Calculated properties

Within B3LYP, marcasite-type RuAs2 in Pnnm is found to have a lattice parameter along the a axis of 5.477 Å, a b lattice parameter of 6.278 Å and a c of 3.046 Å. When it is measured, a = 5.428, b = 6.183, c = 2.969 Å (diffraction, on the paper's own axes).
lawrencite (FeCl2) was studied in revTPSS (remark: it relaxed far from the starting structure; in its own antiferromagnetic order), where its magnetic moment per atom equals 0.00 μB per atom. In experiments on it, the saturation moment per atom is 1.467 μB (single crystal, in a saturating field, 4.2 K, saturation magnetisation above the metamagnetic transition).
hexagonal HoMnO3 in P63cm, No. 185 was studied in optB88-vdW (remark: 4f moments left out), where its spin magnetic moment of Mn equals 3.05 Bohr magnetons. Measurements on HoMnO3 (P63cm) find an ordered moment of 3.5 μB (hexagonal YMnO3 type, for Mn, neutron diffraction).
Within r2SCAN+rVV10, antifluorite K2S is found to have an atomisation energy per atom of 2.91 eV per atom. Experiment gives it a cohesive energy of 2.89 eV per atom (heats of formation).
thiospinel ZnCr2S4 was studied in PBEsol, where its shear modulus (isotropic average) equals 39.5 GPa, its aggregate Young's modulus equals 104 GPa, its aggregate Poisson's ratio equals 0.320, its C11 equals 143 GPa, its C12 equals 73.6 GPa and its C13 equals 73.6 GPa.
Ta in Im-3m was studied in PBEsol, where its compression modulus equals 208 GPa. Experiment gives it a bulk modulus of 190 GPa (298 K).
Within r2SCAN+rVV10, cubic SrF2 is found to have a cell volume per atom of 16.0 Å3/atom. Measurements on it find a volume of 15.54 Å³/atom (diffraction).
Within revPBE+D3, C15 NbCo2 is found to have a spin magnetic moment of Nb of 0.00 Bohr magnetons and a spin magnetic moment of Co of 0.00 Bohr magnetons.
CsCl-type LaAg was studied in B3LYP, where its shear modulus (isotropic average) equals 19.4 GPa, its aggregate Young's modulus equals 51.6 GPa, its aggregate Poisson's ratio equals 0.326, its C11 equals 72.8 GPa, its C12 equals 37.8 GPa and its C13 equals 37.8 GPa. In the lab, it shows a C11 of 60.3 GPa (270 K, elastic constant measurement) and a C12 of 43.2 GPa (270 K, elastic constant measurement).
cotunnite-type SrH2 in Pnma, No. 62 was studied in AM05, where its lattice parameter along the a axis equals 6.293 Å, its b lattice parameter equals 3.834 Å and its c equals 7.229 Å. In the lab, it shows a = 6.382, b = 3.874, c = 7.322 Å (powder X-ray diffraction, on the paper's own axes).
K3Ta2AsS11 in Cc, No. 9 was studied in r2SCAN+D4, where its enthalpy of formation equals -0.98 eV per atom.
klockmannite CuSe in P63/mmc, No. 194 was studied in r2SCAN-L, where its lattice parameter along the a axis equals 4.011 Å and its c equals 17.434 Å. As measured, it has a = 3.939, c = 17.25 Å (powder, X-ray diffraction).
CuFeSe2 in P-42m was studied in RPBE, where its enthalpy of formation equals -0.28 eV per atom.
Within HSEsol, β-Na2S2 in P63/mmc is found to have a cell volume per atom of 21.6 Å3/atom. Experimentally, Na2S2 (R-3m) has a volume of 26.23 Å³/atom (diffraction).
Within RPBE, cubic BAs is found to have a C33 of 258 GPa, a C44 of 140 GPa and a C66 of 140 GPa. In the lab, BAs (F-43m) shows a C44 of 149 GPa (cubic, single crystal, 298 K).
Within rev-vdW-DF2, baryte (BaSO4) is found to have an enthalpy of formation of -2.37 eV per atom. Experiment gives BaSO4 (Pnma) a formation enthalpy of -1473.2 kJ/mol (298 K).